DFT results

- MgCu$_2$SiS$_4$ (I$\bar{4}$2m, No. 121), +1.5% biaxial strain in the (001) plane: LDA atomic volume 18 A^3/atom [observed: unstrained MgCu2SiS4 (Pmn21): volume 18.83 Å³/atom (293 K, diffraction)]
- Ga$_4$As$_2$BiP (I$\bar{4}$, No. 82), +0.8% biaxial strain in the (110) plane: PBEsol (remark: without LO-TO splitting) ω$_{max}$(Γ) 321 cm⁻¹